DFT results

With r2SCAN+rVV10, we obtain for TiBi₄ [P4/mcc] an average volume per atom of 29.4 A^3/atom.
Calculations on Zn₃Ni₁₃O₁₆ [P4/mmm] with r2SCAN+U yield a G-modulus of 102 GPa and a Young's modulus E of 263 GPa.
Calculations on a (116) slab of Li₂In₃Ge₃ [I4̄m2] with DFT-PBEsol yield a surface energy γ of 0.71 J/m².
With phonons alone in r2SCAN, at 300 K, we obtain for rock salt ZrC [Fm3̄m] a r2SCAN electron mean free path at 300 K of 20.5 nm.
Calculations on marcasite-type RuTe₂ [Pnnm] with r2SCAN+rVV10 yield an average volume per atom of 22.9 A^3/atom. In the lab, it shows a volume of 22.66 Å³/atom (diffraction).
With DFT-HSE06, we obtain for RbNaNb2Se4 [R3m] a smallest HSE06 direct gap between the first and second conduction bands near the band edge (up to 5 eV) of 0.03 eV and a HSE06 limited electron DOS mass of 1.51 mₑ.
With r2SCAN+rVV10, we obtain for Sb₂Te₃ [P3̄m1] a heat of formation of -0.13 eV/atom. Experiment gives Sb2Te3 (R-3m) a formation enthalpy of -58.9 kJ/mol (at 298 K, by electromotive force measurements).
Calculations on CuBe₁₈BSe₂₀ [I4̄2m] with DFT-HSE06 yield a net magnetic moment μ of 0.00 μ_B/atom.
Calculations on AgCuSiTe₃ [Cc] (temperature: 300) with Boltzmann equation in PET-MAD, on a structure that the potential relaxed and DFT didn't yield an average phonon thermal conductivity at 300 K from Boltzmann transport with an ML potential of 1.62 W/(m·K), a highest principal lattice thermal conductivity at 300 K from the Peierls–Boltzmann equation with a machine-learned force field of 1.78 W/(m·K), a lattice thermal conductivity along the least conductive direction at 300 K (BTE, machine-learned potential) of 1.35 W/(m·K), a κL,max/κL,min at 300 K (MLIP, BTE) of 1.32, a MLIP-BTE average κ_lat at 300 K with no isotope scattering of 1.63 W/(m·K) and a mean ratio of phonon linewidth to phonon frequency at 300 K from the Boltzmann equation with MLIP force constants of 2.96 %.
Calculations on MgZnSi₂As₄ [I4̄] with DFT-r2SCAN yield an a-axis lattice thermal conductivity at 300 K (r2SCAN, phonon BTE) of 16.32 W/(m·K), a b-axis κl at T = 300 K obtained by solving the BTE with the r²SCAN functional of 16.32 W/(m·K), a c-axis lattice thermal conductivity at 300 K from the Boltzmann transport equation with r2SCAN of 16.33 W/(m·K), a thermal-conductivity-weighted median phonon mean free path at 300 K from r2SCAN BTE calculations of 224.4 nm, an isotropic average of the lattice thermal conductivity tensor at 300 K without isotopic disorder (phonon Boltzmann equation, r2SCAN meta-GGA) of 16.69 W/(m·K) and a four-phonon scattering fraction for heat-carrying modes at 300 K from the Boltzmann transport equation with r2SCAN of 9.7 %.
With DFT-HSE06, we obtain for YCoWO₆ [Pna2₁] a calculated smallest valence-to-conduction band separation at the same k-point of 3.19 eV and a calculated Eg^SOC of 3.14 eV.
With optB86b-vdW, we obtain for RuBi₂Sb₂I₂ [Cm] a heat of formation of -0.18 eV/atom.